First-principles data

In2Ti2O7 in C2/m, monoclinic ((001) biaxial strain, ε = -1%) was studied in CAM-B3LYP+SOC, where its atomic volume equals 13.5 Å3/atom.
Within GGA-PBEsol, InAl3As4 in P-43m, cubic (-0.8% [001] uniaxial strain) is found to have an atomic volume of 24.0 Å3/atom.
Within HSE, MoRh2Cu in Pmmm, orthorhombic is found to have an atomic volume of 13.5 Å3/atom.
CaCuAsN in P4/nmm, tetragonal was studied in LDA, where its atomic volume equals 14.9 Å3/atom.
Within r²SCAN, AgTlSe in Pnma (-2.4% biaxial strain in the (010) plane) is found to have an atomic volume of 24.3 Å3/atom. As measured, unstrained AgTlSe (Pnma) has a volume of 25.11 Å³/atom (diffraction).
normal spinel MgAl2O4 was studied in PET-MAD-S 1.6 (machine-learned potential), where its atomic volume equals 9.4 Å3/atom. As measured, it has a volume of 9.42 Å³/atom (diffraction).
PtPdAgGa in Cmm2 was studied in r²SCAN, where its atomic volume equals 15.3 Å3/atom.
TiV3O6 in R3, rhombohedral was studied in SOGGA (remark: doubtful), where its atomic volume equals 9.6 Å3/atom.